First-principles data

Cs2MoBr5I [I4mm], -2.25% biaxial strain in the (001) plane; OFR2; magnetic moment 0.22 μB/atom
β-arsenic(III) telluride; PET-OMat-S+D3(BJ) (machine-learned potential); volume 27.2 Å³/atom [measured: As2Te3 (C2/m): volume = 28.25 Å³/atom (diffraction)]
TaTi5C2 [Pm]; PET-OMat-S (machine-learned potential); formation energy -0.44 eV/atom
C9H5N [P-1, triclinic], +1.5% isotropic strain within the (001) plane; AK13; electron effective mass 4.17 m_e
SnMg2SiAs4 [I-4, tetragonal], +2% isotropic strain within the (100) plane; PBEsol; electron effective mass 0.08 m_e
AuW3 [Pm-3n, cubic], -1.6% uniaxial strain parallel to [111]; AM05; computed band gap 0.00 eV
CrNi2Al [Pm-3m]; SevenNet-0 (machine-learned potential) (remark: not the ground state); highest zone-centre vibration of the computed cell 358.0 cm⁻¹; energy relative to the Fm-3m order 61.43 meV/atom
LiNaRb4B2P4 [Cm, monoclinic]; r2SCAN; computed smallest direct gap 2.296 eV